crystal  space group  system  method  remark  result  observed
ZrNi  P4/mmm  at 7.5 GPa  PET-MAD-S 1.6 (machine-learned potential)  -  volume 15 Å³ per atom  ZrNi (Cmcm) at ambient pressure: volume = 16.65 Å³/atom (diffraction)
monoclinic Ga₃AlO₆  Cm  -2.25% biaxial strain in the (010) plane, other dimensions held  HSE06@PBE  -  theoretical smallest direct gap 4.998 eV  Al0.5Ga1.5O3 (alloy, monoclinic beta, C2/m): band gap = 5.15 eV (film, XPS energy loss onset)
orthorhombic W₂MoO₉  Cmmm  -  PBEsol  doubtful: it includes the strain energy of another functional's geometry  formation energy -2.1 eV per atom  -
tetragonal Cs₂TaNbO₆  P4/mmm  -  PBEsol  doubtful  mean electron effective mass 0.40 electron masses  -
monoclinic In₂GaAlN₄  Cm  +0.75% uniaxial strain along [100]  BLYP  -  theoretical smallest direct gap 0.872 eV  -
monoclinic Hf₃Nb₃CN₅  P2/m  -  PBEsol  -  density 11.20 g/cm³; mean distance to the nearest neighbour 2.198 Å; lattice constant a 5.479 Å; lattice constant b 3.148 Å; lattice constant c 7.704 Å; β of the conventional cell 90.76 °  -
trigonal WMo₂S₄Se₂  P3m1  +2.25% uniaxial strain along [1-100]  GFN1-xTB (tight binding)  doubtful: it relaxed to a cell whose proportions differ from the given one's by over 8%  hole mass (harmonic mean over directions) 0.685 m_e; energy relative to the unstrained cell 4.083 meV/atom; uniaxial stress, positive in tension 3.172 GPa  -
trigonal ScGe₂SbTe₅  P3m1  -  r2SCAN  -  theoretical band gap 0.4 eV  -
cubic In₃Bi  Fm3̄m  -  PBE  -  bulk modulus 33 GPa  -
orthorhombic WMo  Cmme  at 12 GPa  PBEsol  -  volume 15 Å³ per atom  -
orthorhombic PbZnSSe  Pmm2  -  PBEsol  -  hole mass (harmonic mean over directions) 0.529 m_e  -
monoclinic Ba₂SrTi₃O₉  Pm  -  MACE-MPA-0+D3(BJ) (machine-learned potential)  without LO-TO splitting  highest zone-center phonon frequency 804 cm⁻¹  -
monoclinic GeSi₅  C2/m  -1.5% uniaxial strain along [010]  GFN1-xTB (tight binding)  -  volume 22 Å³ per atom  -
Mo2HfCN2  P3m1  -  vdW-DF-cx  -  density of states within about 0.2 eV of the Fermi level 0.480 states/eV per atom  -
WRuIr2  Pmm2  -  PBEsol  -  longest distance from Ir to its first shell of neighbours 2.805 Å  -
Sc5BN6  P3m1  -  PBEsol  -  volume 13 Å³ per atom  -
trigonal InAl₃B₂N₆  P3m1  -  PET-MAD-S 1.6 (machine-learned potential)  -  shear modulus (Hill average) 53.70 GPa; Young's modulus (Hill average) 148.4 GPa; elastic constant C11 251.1 GPa; elastic constant C12 224.0 GPa; elastic constant C13 98.02 GPa; elastic constant C33 571.6 GPa  -
orthorhombic SrCaTi₂O₆  Cmcm  -  PBE  -  volume 12 Å³ per atom  -
tetragonal WReO₆  P4/mmm  started as P4/mmm  PBEsol  -  lattice constant a 3.787 Å; lattice constant c 7.577 Å; density 7.122 g/cm³; mean distance to the nearest neighbour 1.886 Å; shortest distance from W to another atom 1.893 Å  -
RbAuC2N2  R-3  +1.6% biaxial strain in the (0001) plane  PBE  -  energy relative to the unstrained cell 0.164 meV/atom; mean in-plane stress, positive in tension 0.126 GPa  -
trigonal SnO₂  P3₁21  -  GW (G₀W₀@PBE)  -  theoretical band gap 2.9 eV  SnO2 (P42/mnm): band gap = 3.5 eV (n-type electrode)
rhombohedral Sc₂InAlN₄  R3̄m  -  PET-OMat-S (machine-learned potential)  -  lowest optical phonon at the zone centre (negative if imaginary) 109.0 cm⁻¹  -
trigonal BeAl₂CSi  P3m1  at 3 GPa  PBE  -  density of states within about 0.2 eV of the Fermi level 0.116 states/eV per atom  -
cubic ThO₂  Fm3̄m  +1% biaxial strain in the (001) plane  PBEsol+D3(BJ)-ATM  -  lowest optical phonon at the zone centre (negative if imaginary) 279.7 cm⁻¹; mean electronic relative permittivity 4.906; long-wavelength refractive index (mean over directions) 2.215; birefringence (extraordinary less ordinary index) -0.018  unstrained ThO2 (Fm-3m): electronic permittivity = 4.7 (295 K, infrared ellipsometry); unstrained ThO2 (fluorite, Fm-3m): refractive index = 2.15
trigonal Rb₂PdC₂  P3̄m1  -  r2SCAN  -  shear modulus (Hill average) 14.26 GPa; Young's modulus (Hill average) 37.61 GPa; elastic constant C11 36.80 GPa; elastic constant C12 18.21 GPa; elastic constant C13 10.31 GPa  -
tetragonal InBi  P4/nmm  -  MACE-MPA-0 (machine-learned potential)  -  elastic constant C44 19.70 GPa; Poisson's ratio (Hill average) 0.282; longitudinal speed of sound in a polycrystal 2.066 km/s; transverse speed of sound in a polycrystal 1.139 km/s; elastic Debye temperature 119.3 K  Debye temperature = 140 K (B10 tetragonal, calorimetric, low-temperature limit)
hexagonal VMoN₂  P6̄m2  -  PBE  -  lattice constant a 2.845 Å; lattice constant c 10.77 Å; density 7.694 g/cm³; mean distance to the nearest neighbour 2.110 Å  -
MgZnO2  C2/m  -3.6% uniaxial strain along [100], other dimensions held  MACE-MPA-0 (machine-learned potential)  -  energy relative to the unstrained cell 12.42 meV/atom; uniaxial stress, positive in tension -11.30 GPa  -
tetragonal Mg₂CdZnO₄  P4/mmm  -  LAK  doubtful  hole mass (harmonic mean over directions) 0.658 m_e  -
orthorhombic Tl₆VNbO₈  Amm2  -1.6% biaxial strain in the (001) plane  PBE  -  lattice constant a 10.95 Å; lattice constant b 8.309 Å; lattice constant c 7.603 Å; density 7.194 g/cm³; mean distance to the nearest neighbour 2.087 Å; shortest distance from Tl to its first shell of neighbours 2.489 Å  -
trigonal YInAlN₃  P3m1  -  PBE  -  formation energy -0.7 eV per atom  -
Ge3Si2C  P3m1  -0.5% biaxial strain in the (0001) plane  GFN1-xTB (tight binding)  -  density of states within about 0.2 eV of the Fermi level 0.096 states/eV per atom; energy relative to the unstrained cell 0.503 meV/atom; mean in-plane stress, positive in tension -0.810 GPa  -